compound & symmetry & system & method & remark & result & observed \\
\hline
MoSSe & - & sheet & LDA & doubtful & CBM depth below vacuum 4.46 eV & - \\
rock-salt VC & Fm-3m & - & PBEsol & - & mean atomic volume 8.7 Å³/atom & volume = 9.14 Å³/atom (diffraction) \\
ordered Zr$_{0.25}$Ti$_{0.75}$Si & No. 6 & - & LDA & - & mean atomic volume 14.9 Å³/atom & - \\
CdInAlO4 & R3m & -0.75% biaxial strain in the (0001) plane & LDA & - & computed E$_g$ (direct) 1.091 eV & - \\
GeSi$_2$O$_6$ & No. 21 & - & LDA & - & computed E$_g$ (direct) 4.644 eV & - \\
PtPd & No. 166 & on the lattice of FePd & LDA & - & near-Fermi-level density of states (DOS, window half-width ≈ 0.2 eV) 1.649 states/eV per atom; Fermi velocity averaged over the Fermi surface 3.872 10⁵ m/s & - \\
BaCd$_2$S$_3$ & No. 65 & at 2 GPa & PBEsol & - & cell length a 5.144 Å; b-axis length 15.01 Å; lattice parameter c 3.982 Å; ρ 4.949 g/cc; average nearest-neighbour interatomic distance 2.608 Å & - \\
MgPd & Pm-3m & on the lattice of MgAg & PBE & - & near-Fermi-level density of states (DOS, window half-width ≈ 0.2 eV) 0.469 states/eV per atom & - \\
Ba$_2$YVO$_6$ & No. 225 & - & PBE+U & - & largest on-site spin moment 0.000 μB & - \\
LiAg7 & Fm-3m & +4.5% shear strain between [001] and [110] & LDA & - & average nearest-neighbour interatomic distance 2.770 Å; min. Ag–1NN distance 2.770 Å; longest center-to-vertex distance in the Ag coordination polyhedron 2.860 Å & - \\
ordered GeS$_{0.25}$Se$_{0.75}$ & No. 25 & at 1.5 GPa & LDA & - & computed band gap E$_g$ 0.19 eV & GeS0.25Se0.75 (alloy, Pnma): band gap = 1.27 eV (nanostructure, diffuse reflectance) \\
PbSi$_2$C$_2$Sn & No. 156 & -0.75% biaxial strain in the (0001) plane & rev-vdW-DF2 & - & ε$_{zz}$ (z normal to the (0001) plane) 0.105 % & - \\
LaYN$_2$ & No. 2 & - & WC & - & energy relative to the ordered C2/m structure 5.957 meV atom⁻¹ & - \\
AgCrS2 & R3m & - & PBE0 & - & computed band gap E$_g$ 2.55 eV & - \\
ZrS2 & P-3m1 & - & LDA & - & stiffness matrix element C33 56.75 GPa; stiffness matrix element C44 16.17 GPa; Poisson's ratio from the Hill-averaged bulk and shear moduli 0.217 & - \\
14H-silicon carbide & - & -0.8% uniaxial strain along [11-20] & GFN1-xTB (tight binding) & - & computed E$_g$ (direct) 2.875 eV & unstrained SiC (3C, F-43m): smallest direct gap = 6.0 eV (298 K) \\